Simulation summary

Sc₄Ag₃NaS₈ [C2, No. 5] was studied in HSE06 hybrid DFT, where its theoretical least direct gap equals 2.49 eV.
Within HSE06 hybrid DFT, Ga₂La₂PbBaO₈ [P2₁, No. 4] is found to have a theoretical least direct gap of 4.94 eV and a theoretical band gap with spin-orbit coupling of 4.42 eV.
Within HSE06 hybrid DFT, AlYBa₂O₅ [P2₁/m, No. 11] is found to have a theoretical least direct gap of 5.11 eV.
Within r2SCANh, M'-type yttrium orthotantalate is found to have a theoretical least direct gap of 5.91 eV, a theoretical band gap with spin-orbit coupling of 5.48 eV, a density of 7.57 g/cm³ and an energy above competing phases of -68 meV/atom. Experiment gives it a band gap of 5.1 eV (powder, absorption edge and luminescence excitation). Experiment gives YTaO4 (C2/c) a band gap of 5.0 eV (transmittance). Experiment gives YTaO4 (M' monoclinic, P2/c) a density of 7.55 g/cm³ (lightly doped phosphor).
chalcopyrite cadmium tin diarsenide [I4̄2d, No. 122] was studied in HSE06+D3, where its theoretical least direct gap equals 0.43 eV, its density equals 5.83 g/cm³ and its energy above competing phases equals -29 meV/atom. In experiments on it, the band gap is 0.26 eV (chalcopyrite, 298 K) and the density is 5.72 g/cm³ (chalcopyrite).
Within HSE06 hybrid DFT, BiCaF₆ [R3̄, No. 148] is found to have a theoretical least direct gap of 4.10 eV.
ScTl₂Li₂CsF₈ [P3̄m1, No. 164] was studied in HSE06 hybrid DFT, where its theoretical least direct gap equals 6.22 eV.
Within HSE06 hybrid DFT, Ca2(O2)F2 [C2/m] is found to have a theoretical least direct gap of 5.59 eV.